Computed values

According to DFT (PBEsol), Cu<sub>4</sub>S<sub>3</sub>(10-11) surface (space group P6<sub>3</sub>/m, no. 176) has a vacuum work function of 5.49 eV.
As measured, NiO (Fm-3m) has a shear modulus of 90.77 GPa (single crystal, 298 K) and a Young's modulus of 231.9 GPa (single crystal, 298 K). According to r2SCAN+U, NiO (space group P6<sub>3</sub>/mmc, no. 194) has a shear modulus G of 93 GPa and a modulus of elasticity in tension of 243 GPa.
According to r2SCAN meta-GGA, rhombohedral BiAl(BO₃)₂ (space group R-3) has a net magnetic moment μ of 0.00 μ_B/atom.
According to r2SCAN meta-GGA, Zr<sub>9</sub>Sn<sub>3</sub>C<sub>8</sub>(0001) surface (space group R-3m, no. 166) has a surface formation energy of 0.93 J/m2.